Benchmark for PdO2 (P42/mnm)

Lattice constant a: calculated: DFT-PBEsol 4.51 Å; DFT-PBE 4.569 Å | experiment: 4.483 Å (powder)
Lattice constant c: calculated: DFT-PBEsol 3.165 Å; DFT-PBE 3.189 Å | experiment: 3.101 Å (powder)
Density: calculated: DFT-PBE 6.905 g/cm³; hybrid DFT (HSE06) 7.39 g/cm³; DFT (r2SCAN) 7.16 g/cm³; DFT-PBEsol 7.14 g/cm³ | experiment: 7.44 g/cm³ (rutile, powder, pycnometric)